Computed values

Calculations on a (010)-oriented surface of SrSiO3 (strontium metasilicate) (space group No. 33) (22.5 Å thin film) with DFT (LDA) yield an electron affinity (EA) of 1.5 eV.
Calculations on a (100)-oriented surface of CdSr2Sb2 (space group No. 36) (9.5 Å thin film) with HISS (remark: doubtful: it includes the strain energy of another functional's geometry) yield a surface energy of 0.7 J/m².
Calculations on Si incorporated on the Sb sublattice in InCdSbTe (space group No. 160) (1 of 7 replaced) with DFT-HSE06 yield a computed largest eigenvalue gap in the neighborhood of the Fermi level of 0.752 eV and a computed E_gap (HOMO-LUMO) of 0.000 eV.
With DFT-r2SCAN, we obtain for a (110)-oriented surface of PdLa3 (space group No. 63) (11.0 Å thin film) a work function Φ of 2.7 eV.
With DFT-HSE06, we obtain for the (110) surface of ScHfRhCo (space group F-43m) (8.9 Å film) (remark: doubtful: it includes the strain energy of another functional's geometry) a surface energy of 1.9 J/m².
With DFT-PBEsol, we obtain for a neutral vacancy on the Ta sublattice (next to 2 Mo and 6 W) in MoW5Ta6 (space group No. 71) (vs. pure elements, 24 atoms/cell) a formation enthalpy of 5.1 eV.
Calculations on a neutral Pd-on-Pt antisite in HfPtPdCu (space group I-4m2) (32-atom cell) with DFT-r2SCAN yield a density of states within about 0.4 eV of the Fermi energy of 0.343 states/eV per atom.
With DFT-r2SCAN, we obtain for a neutral V vacancy in VB3 (space group R-3m) (32-atom cell, V-rich) a formation enthalpy of 5.2 eV.
With r2SCAN+D3(BJ), we obtain for a sheet of TiCl2 (space group R3m) (3 layers) an electron effective mass m* of 1.41 m0.
With DFT-PBEsol, we obtain for scheelite yttrium niobate a computed E_gap of 3.9 eV. As measured, YNbO4 (C2/c) has a band gap of 4.1 eV (powder, absorption edge and luminescence excitation).
Calculations on Ni2TiSi3 (space group No. 139) with DFT-PBEsol yield a softest optical mode frequency at q = 0 (negative if unstable) of 98.29 1/cm.
With r2SCAN+SOC, we obtain for V5TaC4 (space group No. 12) (remark: doubtful: it includes the strain energy of another functional's geometry) a formation energy of -0.6 eV per atom.
Calculations on SnCu2Sc2 (space group No. 127) with r2SCAN+SOC yield a density of states within about 0.2 eV of the Fermi energy of 0.415 states/eV per atom.
Calculations on the (101) surface of Ti2WGe2 (space group P4/mbm) (12.3 Å film) with DFT-PBEsol yield a work function Φ of 4.0 eV.
Calculations on SnIn2AgSr (space group No. 107) with DFT-r2SCAN yield a volume per atom of 27 Å³/atom.
Calculations on Ge substituting for Sn in CaPd4In2Sn (space group R-3m) (25% Ge) with DFT-r2SCAN yield a lattice parameter a of 4.695 Å, a unit-cell edge length c of 23.06 Å, a ⟨d⟩ from the doped site to its 8 NNs of 2.665 Å and a relative change in mean atomic volume of -0.566 %.
Calculations on the (100) surface of YPt2Cu2 (space group I4/mmm) (5.6 Å film) with DFT-r2SCAN yield a surface energy of 1.6 J/m².
With r2SCAN+SOC, we obtain for Y substituting for Sb (6-fold site) in Sb4Te3 (space group R-3m) (1 in 16) a substitution energy E_sub of -3.7 eV.
Calculations on baddeleyite-type titanium dioxide with DFT-r2SCAN yield a computed largest eigenvalue gap in the neighborhood of the Fermi level of 2.697 eV and a computed E_gap (HOMO-LUMO) of 2.697 eV. Measurements on TiO2 (phase not stated) find a band gap of 3.0 eV (298 K).
Calculations on Nb incorporated on the Al sublattice in B2 AlPd (space group No. 221) (1 of 16 replaced) with DFT-HSE06 yield a density of states within about 0.4 eV of the Fermi energy of 0.350 states/eV per atom.
With DFT-HSE06, we obtain for MnFe2Ga (space group Fm-3m) (remark: not the ground state) a computed E_gap of 0.0 eV.
Calculations on the (100) surface of K2MgGeS4 (space group C2) (3.5 Å film) with DFT-HSE06 yield a mean nearest-neighbour (NN) spacing of 2.511 Å, a distance between the top and bottom atomic planes of the slab of 1.998 Å and a minimum distance between any two atoms of 2.270 Å.
Calculations on the (110) surface of ZnGeN2 (space group I-42d) (6.4 Å film) with DFT-HSE06 yield a computed lowest direct band-gap energy E_dir of 2.868 eV. Experiment gives bulk ZnGeN2 (orthorhombic, Pna21) a band gap of 3.3 eV.
Calculations on Cd incorporated on the Ag sublattice in AgAuRhY (space group No. 47) (1 of 8 replaced) with DFT-r2SCAN yield a lattice parameter a of 3.992 Å, a unit-cell parameter b of 4.151 Å, a unit-cell edge length c of 4.413 Å, a ⟨d⟩ from the doped site to its 12 NNs of 2.976 Å and a relative change in mean atomic volume of 0.725 %.